Computed values

formula; symmetry; system; measured; functional; remark; result
magnesium bismuth oxide (MgBi2O6); P42/mnm, no. 136; +1% (001) biaxial strain; MgBi2O6 (P42/mnm): optical gap = 1.8 eV (at an unstated temperature, on a degenerate n-type polycrystal); HSE06; -; calculated electronic band gap 1.18 eV
rubidium silver telluride (RbAgTe); P63/mmc, no. 194; -; -; PBEsol; -; atomic volume 33.3 Å3/atom
CsLiS; P4/nmm; -; -; PBEsol; -; ε(0) 9.4
LaAuInGa2; Imm2; -; -; PBEsol; -; "polycrystalline longitudinal sound velocity 3.796 km s⁻¹; aggregate shear-wave velocity VS 1.964 km s⁻¹; Debye temperature from elastic wave velocities 235.1 K"
Mg2Cu2AsP; Imma, no. 74; -; -; r²SCAN; -; atomic volume 15.7 Å3/atom
titanium zirconium vanadium germanide (Ti2ZrVGe2); P-4m2, no. 115; -0.5% (001) biaxial strain; -; HSE06; without LO-TO splitting; highest optical phonon frequency at Γ 349 1/cm
mercury zinc selenide (HgZn5Se6); C222, no. 21; -; -; r²SCAN; doubtful; "average lattice thermal conductivity at 300 K 3.599 W/(m·K); average lattice thermal conductivity of the isotopically pure crystal at 300 K 3.679 W/(m·K)"
ordered Sn0.375Si0.625; R3m, no. 160; under an applied pressure of 4 GPa; -; GFN1-xTB (tight binding); -; atomic volume 24.4 Å3/atom
strontium silver telluride (SrAg2Te2); I4/mmm, no. 139; -; -; LDA; -; harmonic mean of the directional hole effective masses 0.425 m0
Ta4AlW5 intermetallic; P4/mmm, no. 123; +1% (001) biaxial strain, out-of-plane dimension fixed; -; PBEsol; -; "density of states N(E) averaged over approximately EF ± 0.2 eV 0.711 states/eV per atom; elastic strain energy 5.464 meV atom⁻¹; mean in-plane stress (negative in compression) 5.402 GPa"
barium cadmium fluoride (BaCdF4); Cmc21, no. 36; -; -; PBEsol; -; bulk modulus 48 GPa
GaBNAs; P-6m2, no. 187; under an applied pressure of 0.5 GPa; -; PBE0; -; calculated electronic band gap 0.96 eV